Simulation summary

Calculations on Li$_{7}$Ti$_{4}$O$_{12}$ in P2/m with r2SCAN+U (remark: the magnetic order is undecided) yield a largest atomic moment of 0.10 μB, a magnetisation of 0.05 T, a size of the spin polarisation at Fermi level of 73 % and a lead of parallel spins over the best other order of 1 meV per magnetic atom.
Calculations on the (010) Sr$_{3}$FeGaO$_{6}$ surface in Cmcm with r2SCAN+U yield a surface energy of 0.8 J/m2.
With r2SCAN+rVV10, we obtain for CsS4ScZn2 in P-3m1, No. 164 a mean surface energy of the equilibrium shape of 0.54 J/m², a share of the equilibrium shape on its main form of face of 59 %, a flatness of the equilibrium shape of 1, an elongation of the equilibrium shape of 1.06, a sphericity of the equilibrium shape of 0.89 and a formation energy of a 5 nm particle of -1.356 eV per atom.
With r²SCAN, we obtain for the (10$\bar{1}$0) NaTlF$_{4}$ surface in P6$_{3}$mc a semilocal ionisation energy of 9.47 eV and a semilocal electron affinity of 6.27 eV.
Calculations on Sc$_{2}$BiAs in P4/nmm with r²SCAN yield a bulk modulus of 73 GPa.
Calculations on Pr2Co2Al in C2/c with r²SCAN yield a volume of 21 Å³/atom. As measured, Pr2Co2Al (C2/c) has a volume of 20.27 Å³/atom (diffraction).
With r²SCAN, we obtain for the (10-11) surface of Ho3CuGeS7 in P63 a surface energy of 0.8 J/m2.
With r²SCAN, we obtain for CaMgS$_{2}$ in R$\bar{3}$m a binding energy of a hydrogen-like donor of 57.1 meV, an orbital radius of a hydrogen-like donor of 9.8 Å and a static permittivity that screens a point charge of 12.7.
Calculations on Y$_{4}$N$_{2}$Te$_{3}$ in Pnma with r²SCAN yield a formation energy of -1.8 eV/atom.
With HSE06, we obtain for Zn2PCl in P212121 a theoretical band gap of 3.2 eV.
Calculations on CsIn$_{2}$Al$_{2}$Sb$_{3}$Te$_{2}$ in P$\bar{4}$m2 with HSE06 yield a theoretical band gap of 1.2 eV.
With r2SCANh, we obtain for Ca$_{9}$Y$_{2}$O$_{12}$ in C2/m a theoretical least direct gap of 5.04 eV, a density of 3.67 g/cm³ and an energy above competing phases of 50 meV/atom.